Formula  Space group  Functional  Volume [Å³/atom]  experimental value
CuHg2AlTe4  Pmn2_1  r²SCAN+rVV10  30.6  -
AuPS4  P-1  r²SCAN+rVV10  25.5  volume = 26.50 Å³/atom (diffraction)
SrRuIrO6  P312  DFT (r2SCAN)  13.9  -
AsOF3 (arsenic oxytrifluoride)  P1  r²SCAN+rVV10  12.7  -
PtAg7  Fm-3m  DFT (r2SCAN)  16.9  -
Na6MnS4  P6_3mc  DFT (r2SCAN)  21.9  volume = 22.37 Å³/atom (diffraction)
double perovskite La2MnTiO6  -  r²SCAN+U  12.8  -
LaYO3 (lanthanum yttrium oxide)  C2  DFT (r2SCAN)  16.6  -
La2N2S  C2/c  DFT (r2SCAN)  19.1  -
Ag6PdF12  R-3  DFT (r2SCAN)  14.7  -
Ca3SeO6  R-3  DFT (r2SCAN)  13.1  -
WSiO5  C2/c  DFT (r2SCAN)  12.6  -
Ba2NdMoO6  P-1  r²SCAN+U  15.7  volume = 15.36 Å³/atom (diffraction)
AuCrTe4  P2/m  r²SCAN+rVV10  27.7  -
matlockite-type strontium fluorobromide  P4/nmm  DFT (r2SCAN)  22.0  -
Ba3(BO3)(PO4)  P6_3mc  DFT (r2SCAN)  16.2  -